Simulation summary

Formula, Space group, System, Method, Remark, Result, experimental value
vanadium dioxide (VO2), Fm-3m, -, DFT (PBEsol), doubtful: it includes the strain energy of another functional's geometry, ΔE_f -2.16 eV per atom, "VO2 (alpha, monoclinic, P21/c): formation enthalpy -717.6 kJ/mol (298 K)"
ordered W0.5Mo0.5S2, -, "2D form, +2.25% in-plane biaxial strain", hybrid DFT (HSE06), -, theoretical direct band gap 2.114 eV, -
monoclinic aluminum niobate, -, -, RPBE, doubtful, average electron effective mass 1.40 m_0, -
NaKTaNbO6, R3, -, DFT (LDA), -, density 5.935 g/cm3; mean distance to the closest neighbouring atom 2.058 Å; cell length a 5.540 Å; lattice parameter c 13.64 Å; avg. NN distance at the K site (6 neighbors) 2.692 Å, -
SnZnSSe, R3m, -, DFT (PBEsol), without LO-TO splitting, top zone-centre optical mode 295 cm-1, -
ordered InP0.5As0.25Sb0.25, P-4m2, +0.75% isotropic strain within the (001) plane, MACE-MPA-0 (machine-learned potential), -, lowest zone-center optical phonon frequency (negative if imaginary) 47.15 cm-1, -
Sr2TiN2F2, I4/mmm, -, DFT (PBEsol), -, ΔE_f -2.28 eV per atom, -
Hg2AsF, P3m1, -, PBE+D3(BJ), -, DOS near E_F (about ±0.2 eV) 0.305 states/eV per atom; average Fermi velocity 6.169 10⁵ m/s, -
In3Ga2AlP6, P3m1, -, DFT (PBE), -, average electron effective mass 0.18 m_0, -
Pb2InNbO6, Amm2, +1% biaxial strain in the (100) plane, hybrid DFT (HSE06), -, theoretical direct band gap 3.933 eV, -
ordered In0.5Ga0.5P, P3m1, -, DFT (r2SCAN), -, theoretical direct band gap 1.064 eV, "In0.5Ga0.5P (alloy, F-43m): band gap 1.9 eV (298 K, direct, random alloy (disordered Ga/In))"
NbVSe5, Cm, -, DFT (PBEsol), -, ΔE_f -0.33 eV per atom, -
GaAl2As3, P3m1, -, PBEsol+D3, -, volume 22.6 Å^3/atom, -
Sr2ZrTiO6, P4/mmm, -, DFT (PBEsol), -, c33 340.2 GPa; c44 89.85 GPa, -
ordered CdS0.5Se0.5, I2_12_12_1, -1% isotropic strain within the (001) plane, DFT (PBEsol), -, average electron effective mass 0.08 m_0, -
tantalum carbide (TaC), F-43m, -, DFT (PBEsol), -, DOS near E_F (about ±0.2 eV) 0.360 states/eV per atom; average Fermi velocity 6.942 10⁵ m/s; G_Hill 83.21 GPa; E_Hill 223.6 GPa; c11 340.1 GPa; c12 187.4 GPa, "TaC (B1, Fm-3m): shear modulus 220 GPa (300 K); TaC (Fm-3m): Young's modulus 560 GPa"
NbW2S6, -, "2D form, +2% in-plane biaxial strain", DFT (PBE), -, DOS near E_F (about ±0.2 eV) 0.292 states/eV per atom, -
ordered AlSe0.5S0.5, P-6m2, +4.5% isotropic strain within the (0001) plane, HSE06@PBE, -, theoretical direct band gap 2.171 eV, -
ordered Ba0.5Ca0.5TiO3, Cm, fixed BaSrTi2O6 cell, DFT (PBE), -, theoretical E_gap 2.51 eV, -
Pb7Bi4Se13, C2/m, uniaxially strained by -1% along [100], GFN1-xTB (tight binding), -, volume 26.0 Å^3/atom, "unstrained Pb7Bi4Se13 (C2/m): volume 28.43 Å³/atom (100 K, diffraction)"
Ca2Mn2N, P4/mmm, -0.5% isotropic strain within the (001) plane, DFT (PBE), -, DOS near E_F (about ±0.4 eV) 0.792 states/eV per atom; strain energy 0.302 meV/atom; average in-plane stress (σ_xx + σ_yy)/2 (tensile > 0) -0.551 GPa, -
delta′-NbN, P63/mmc, -, PET-OMAD-S (machine-learned potential), -, lowest zone-center optical phonon frequency (negative if imaginary) 184.9 cm-1, -
ordered Al0.75Ga0.25As, P-43m, -1.5% isotropic strain within the (111) plane, DFT (PBEsol), doubtful, static dielectric constant κ 12.3, -
L10 AuCu, P4/mmm, +1% biaxial strain in the (001) plane, DFT (PBE), -, volume 15.1 Å^3/atom, unstrained AuCu (P4/mmm): volume 14.39 Å³/atom (diffraction)